Computed values

Crystal	Symmetry	Case	Theory	Result	measured
wurtzite-stannite Ag2HgSnSe4	-	-	HSEsol	volume 27.2 Å³/atom	volume = 27.13 Å³/atom (diffraction)
Pt3Sn2Sb4	Pm	carbon at an interstitial site	r²SCAN	binding energy of one added C atom -3.97 eV; volume that one added C atom takes up 7.0 Å³; change of the cell's net moment with one C atom added 0.00 μB	-
CsVOF4	Pnma	-	r²SCAN	net magnetic moment 0.00 μB/atom	-
Pr5AgSn3	P63/mcm	(10-11) surface	r²SCAN+rVV10	surface energy 1.10 J/m2	-